Calculated properties

Within WC, Co2PtCu (P4mm) is found to have a calculated band gap E_g of 0.0 eV.
Pb4CdS3Se2 (I4/mmm) was studied in MACE-MPA-0 (machine-learned potential) (remark: without LO-TO splitting), where its highest optical phonon frequency at Γ equals 282 cm-1.
Within PBEsol, Gd9ZnGa2 (Cmmm) is found to have a calculated band gap E_g of 0.0 eV.
Within r2SCAN, AuInGeSe4 (I-4) (constrained to the AgInGeSe4 lattice) is found to have a m_h* (harmonic average over directions) of 0.392 mₑ.
Within r²SCAN+D3(BJ), NbSnS2Se2 (C2/m) (+1.5% shear deformation between [010] and [001]) is found to have an avg. NN distance r_NN of 2.556 Å, a minimum distance from Nb to its nearest neighbors of 2.491 Å and a longest Nb–X distance (X = first-shell neighbor) of 2.606 Å.
Within rMS-RPBEl, Nb4Ru4CN3 (P-1) (remark: doubtful: it includes the strain energy of another functional's geometry) is found to have an E − E(I4mm ordering) of -6.569 meV per atom.
Within vdW-DF3-opt2, Nb6MoPd (Pmmm) is found to have a D(E) averaged from about 0.4 eV below to about 0.4 eV above E_F of 0.868 states/eV per atom.
Within r2SCAN, SnSi3O8 (C2) (+4.5% biaxial strain in the (001) plane, other dimensions held) is found to have a mean in-plane stress σ_∥ (positive = tensile) of 0.944 GPa.
Within PBEsol, Ta3W2Mo4 (P-3m1) is found to have a mean atomic volume of 16 Å^3/atom.
Within SevenNet-l3i5 (machine-learned potential), VSn2 (Fddd) is found to have a formation energy per atom of -0.1 eV/atom.
Within HSE06+D3, ZnAs2Te (R3m) (+1% biaxial strain parallel to (0001)) is found to have a calculated lowest direct bandgap of 1.107 eV, a m_h* (harmonic average over directions) of 0.303 mₑ, an E_strain of 1.672 meV per atom and a mean in-plane stress σ_∥ (positive = tensile) of 1.141 GPa.
TiMo3W2PtIr (Pm) was studied in PBEsol, where its D(E) averaged from about 0.2 eV below to about 0.2 eV above E_F equals 0.965 states/eV per atom.
CoRuNi2 (Pmm2) (P4mm-ordered) was studied in PBEsol+DMFT, where its highest long-lived on-site d-electron moment in the paramagnetic (PM) phase equals 0.517 Bohr magnetons, its max. instantaneous d moment equals 1.575 Bohr magnetons and its mass enhancement m*/m equals 1.829.
Within r2SCAN, LiTiRhGe (F-43m) (constrained to the LiHfRhGe lattice) is found to have an effective mass of electrons of 0.86 mₑ.
Within PET-OMat-S (machine-learned potential), Pb4SrTe5 (R-3m) (+0.8% biaxial strain parallel to (0001)) is found to have an E_strain of 0.652 meV per atom and a mean in-plane stress σ_∥ (positive = tensile) of 0.357 GPa.
Cd4GeTe5 (R-3m) (constrained to the Cd4SnTe5 lattice) was studied in HSE06, where its D(E) averaged from about 0.2 eV below to about 0.2 eV above E_F equals 0.167 states/eV per atom.
BaSrCl4 (P4/mmm) was studied in PBEsol (remark: doubtful), where its effective mass of electrons equals 0.52 mₑ.
Pd2Au3AgIn3 (P-62m) (under 10 GPa) was studied in r2SCAN, where its lattice parameter a equals 7.760 Å, its cell length c equals 2.928 Å, its ρ equals 13.66 g/cm^3, its avg. NN distance r_NN equals 2.772 Å, its minimum distance from Ag to its nearest neighbors equals 2.742 Å and its longest Ag–X distance (X = first-shell neighbor) equals 2.928 Å.
Within HSE06, Cs2TaOBr5 (I4mm) (under 6 GPa) is found to have a calculated band gap E_g of 2.6 eV.
CdAl2O4 (R3m) was studied in r²SCAN+D3(BJ), where its wavenumber of the lowest-lying optical phonon at the Brillouin zone centre (negative if imaginary) equals 35.41 cm-1, its average electronic part of the relative permittivity equals 3.457, its orientationally averaged refractive index in the long-wavelength limit equals 1.859 and its birefringence (n_e − n_o) equals 0.034.
Within optB86b-vdW, HfW3N2 (P4mm) (remark: doubtful: it includes the strain energy of another functional's geometry) is found to have a formation energy per atom of -0.7 eV/atom.
Within r2SCAN, Ru2NiAl3 (P4/mmm) (+1.6% uniaxial strain along [001], other dimensions held) is found to have a D(E) averaged from about 0.2 eV below to about 0.2 eV above E_F of 0.522 states/eV per atom, an E_strain of 3.132 meV per atom and a σ (uniaxial, tension positive) of 5.264 GPa.
Within r²SCAN+D3(BJ), CuAgIrBr6 (R3) (+2.4% biaxial strain in the (0001) plane) is found to have a lattice parameter a of 6.776 Å, a cell length c of 17.46 Å, a ρ of 6.050 g/cm^3, an avg. NN distance r_NN of 2.549 Å, a minimum distance from Cu to its nearest neighbors of 2.642 Å and a longest Cu–X distance (X = first-shell neighbor) of 2.676 Å.
Mg2HgZnS4 (I-42m) (+1.5% shear strain between [100] and [001]) was studied in HSE06, where its effective mass of electrons equals 0.22 mₑ.
Au6In2Sn (C2/m) was studied in r2SCAN, where its formation energy per atom equals -0.1 eV/atom.
Within HISS, C6H6S6 (P21/c) (at 4.5 GPa) is found to have a calculated band gap E_g of 3.7 eV.
Within HSE06, ZrB12 (Fm-3m) (+1% biaxial strain parallel to (001)) is found to have a mean atomic volume of 8 Å^3/atom. When unstrained ZrB12 (Fm-3m) is measured, the volume is 7.81 Å³/atom (140 K, diffraction).
Within PBEsol, ScInSe2 (R-3m) is found to have a calculated band gap E_g of 0.0 eV.
Within vdW-DF2, In2Al4AsPSb4 (Cm) is found to have a mean atomic volume of 32 Å^3/atom.
Ca2Au2Cu3 (C2/m) (-1.2% [001] uniaxial strain) was studied in r2SCAN, where its lattice parameter a equals 10.04 Å, its lattice constant b equals 4.425 Å, its cell length c equals 6.339 Å, its ρ equals 8.396 g/cm^3, its avg. NN distance r_NN equals 2.664 Å and its minimum distance from Cu to its nearest neighbors equals 2.480 Å.
Within SevenNet-l3i5 (machine-learned potential), GaTaO4 (P1) is found to have a Hill-averaged shear modulus G_H of 65.86 GPa, a Young's modulus E in the Hill approximation of 174.7 GPa, a maximum phonon frequency at Γ (simulation cell) of 825.3 cm-1, an E − E(P2/c ordering) of 32.01 meV per atom, a ν_H of 0.326 and a longitudinal acoustic velocity (polycrystalline average) of 5.714 km s⁻¹.
Within BEEF-vdW, SnIrSSe3 (Pm) is found to have a formation energy per atom of -0.3 eV/atom.